We ran PET-MAD-S 1.6+D3(BJ) (machine-learned potential) on Sr2CaWO6 (Fm-3m) (at 8 GPa) and found that its volume is 13.2 Å3/atom. Experimentally, Sr2CaWO6 (P21/c) at ambient pressure has a volume of 13.84 Å³/atom (293 K, diffraction).
We ran PET-OMAD-S (machine-learned potential) on In2PAs (P-4m2) and found that its volume is 26.8 Å3/atom.
We ran DFT-PBEsol on MnTe (manganese telluride) (P63/mmc) (shear strain of +1.12% between the [0001] and [11-20] directions) and found that its mean magnitude of the group velocity on the Fermi surface is 3.382 10⁵ m/s, its maximum spin magnetic moment on a single atom is 3.746 μ_B, its strain energy is 0.282 meV atom⁻¹ and its shear stress σ_s is 0.369 GPa. Experiment gives unstrained MnTe (NiAs type, P63/mmc) an ordered moment of 5 μB (for Mn).
We ran DFT-r2SCAN on Li7Mg (P-6m2) and found that its average DOS within approximately ±0.2 eV of the Fermi level is 0.459 states/eV per atom.
When alpha-AgF2 (Pbca) (-1% uniaxial strain along [100]) is calculated with rev-vdW-DF2, the volume is 14.0 Å3/atom. Experimentally, unstrained AgF2 (Pbca) has a volume of 13.59 Å³/atom (diffraction).
We ran DFT-r2SCAN on a 2D sheet of Cl2NiO8 and found that its maximum spin magnetic moment on a single atom is 1.703 μ_B.
We ran DFT-PBE on Ge2N4Si (P21/m) (under biaxial strain of -1.5% in the (001) plane) (remark: doubtful) and found that its strain energy is 6.575 meV atom⁻¹.
When CsFeSe2 (cesium iron selenide) (Immm) (moments aligned ferromagnetically) is calculated with WC (remark: doubtful: it includes the strain energy of another functional's geometry), the formation energy from the elements is -0.65 eV/atom.